Computed values

HSE06 hybrid DFT predicts that CsPbCO3F (P-6m2) (+0.5% equibiaxial strain in (0001)) has a calculated Eg^dir of 5.083 eV, a ΔE vs. the undeformed cell of 0.250 meV atom⁻¹ and an average in-plane stress (tensile positive) of 0.438 GPa.
SG4 gives AlIn3P3As (Pm) a calculated Eg^dir of 0.855 eV.
Experimentally, unstrained Nb2O5 (orthorhombic T-phase, Pbam) has a band gap of 3.42 eV (powder, UV-vis spectroscopy). HSE06 hybrid DFT gives Nb2O5 (C2/m) (-0.8% [100] uniaxial strain) a calculated Eg^dir of 4.144 eV.
HSE03+SOC predicts that Pb3Zn2S3Te2 (R3m) (lattice parameters set to Pb3Cd2S3Te2 values) (remark: doubtful: the cells may differ in a second way, such as a distortion that only some of them made, so their differences needn't come from the stated change) has a calculated Eg^dir of 0.377 eV.
r2SCAN meta-GGA predicts that α-MgH2 (P42/mnm) has a calculated Eg^dir of 5.265 eV.
WC gives Ag2PbZrS2Se2 (C2) (remark: doubtful: the gap is so narrow that the bands may be crossed or inverted) a calculated Eg^dir of 0.615 eV.
As measured, AgGaSe2 (chalcopyrite, I-42d) has a band gap of 1.83 eV (300 K). HSE06 hybrid DFT gives AgGaSe2 (P-4m2) a calculated Eg^dir of 0.905 eV.
HSE06 hybrid DFT predicts that OsGa3 (P42/mnm) (+2.4% biaxial strain in the (001) plane) has a calculated Eg^dir of 1.405 eV.